Calculations on a neutral vacancy on the Cu sublattice (site 1 of 3) in NiCu3 (C2/m, No. 12) (32-atom cell) with optB88-vdW+U yield a DOS near EF (about ±0.4 eV) of 0.297 states/eV per atom.

With PET-OMat-S+D3(BJ) (machine-learned potential), we obtain for K2NaRhF6 (Fm-3m) a cell volume per atom of 14.8 Å^3/atom. In experiments on it, the volume is 14.62 Å³/atom (diffraction).

With r²SCAN, we obtain for Ca substituting for Rb in CsRbOsO4 (I-4) (1 in 4) a calculated width of the largest electronic gap close to EF of 1.440 eV and a calculated E_gap (HOMO-LUMO) of 0.035 eV.

Calculations on a neutral vacancy on the O sublattice in double perovskite strontium gallium tantalate (Fm-3m, No. 225) (40-atom cell, from the pure elements) with HSE06 (remark: doubtful: it includes the strain energy of another functional's geometry) yield an E_f of 5.65 eV.